## CsMnF4 (space group P4/n), Zn substituting for Mn, 1 in 4
DFT-LDA results
calculated widest band gap in the vicinity of the Fermi level: 0.676 eV
calculated highest occupied to lowest unoccupied eigenvalue gap: 0.676 eV

## Sn₃Si₅Ge₈ (space group I4̄), indium incorporated on the silicon sublattice (In_Si) (site 2 of 3), 1 in 10
HSE06 hybrid DFT results
calculated widest band gap in the vicinity of the Fermi level: 0.501 eV
calculated highest occupied to lowest unoccupied eigenvalue gap: 0.000 eV

## RaB₂PbO₆ (space group R3̄), neutral oxygen self-interstitial (Oᵢ), 40-atom cell
r2SCAN+rVV10 results
calculated widest band gap in the vicinity of the Fermi level: 1.812 eV
calculated highest occupied to lowest unoccupied eigenvalue gap: 0.590 eV

## RbNaO (space group P4/nmm)
DFT-LDA results
calculated widest band gap in the vicinity of the Fermi level: 2.099 eV
calculated highest occupied to lowest unoccupied eigenvalue gap: 2.099 eV

## KNaZn₃O₄ (space group Cm), neutral oxygen-site vacancy (V_O) (next to 3 Zn), 27-atom cell
DFT (PBEsol) results
calculated widest band gap in the vicinity of the Fermi level: 1.865 eV
calculated highest occupied to lowest unoccupied eigenvalue gap: 1.865 eV

## Ba3Ti2PbO9 (space group P-3m1), neutral Ba interstitial, 30-atom cell
DD-RSH-CAM results
calculated widest band gap in the vicinity of the Fermi level: 3.521 eV
calculated highest occupied to lowest unoccupied eigenvalue gap: 3.521 eV

## Ag8Te23SI8 (space group P1)
HSE06 hybrid DFT results
calculated widest band gap in the vicinity of the Fermi level: 1.874 eV
calculated highest occupied to lowest unoccupied eigenvalue gap: 1.874 eV

## Zn3Se2Te (space group C222)
DFT (PBEsol) results
calculated widest band gap in the vicinity of the Fermi level: 1.013 eV
calculated highest occupied to lowest unoccupied eigenvalue gap: 1.013 eV

## GaAl₅As₄Sb₂ (space group P2), selenium incorporated on the arsenic sublattice (Se_As) (site 3 of 3), 12.5% Se
HSE06 hybrid DFT results
calculated widest band gap in the vicinity of the Fermi level: 1.271 eV
calculated highest occupied to lowest unoccupied eigenvalue gap: 0.000 eV

## ZrSiO4 (space group I41/amd), Ga substituting for Zr, 1 in 6
r2SCAN+rVV10 results
remark: doubtful: the moment doesn't fit the electron count, so bands are partly filled on this k-mesh
calculated widest band gap in the vicinity of the Fermi level: 4.359 eV
calculated highest occupied to lowest unoccupied eigenvalue gap: 0.000 eV
experimental value: undoped ZrSiO4 (body-centred tetragonal, I41/amd): band gap = 6.5 eV (approximate)

## Y4Sc3InN8 (space group P2/m)
HSE06 hybrid DFT results
calculated widest band gap in the vicinity of the Fermi level: 1.392 eV
calculated highest occupied to lowest unoccupied eigenvalue gap: 1.392 eV

## Rb₂TeBr₆ (space group I4/m)
r2SCAN0 results
calculated widest band gap in the vicinity of the Fermi level: 3.598 eV
calculated highest occupied to lowest unoccupied eigenvalue gap: 3.598 eV
experimental value: Rb2TeBr6 (Fm-3m): optical gap = 2.07 eV (powder, UV-visible absorption edge)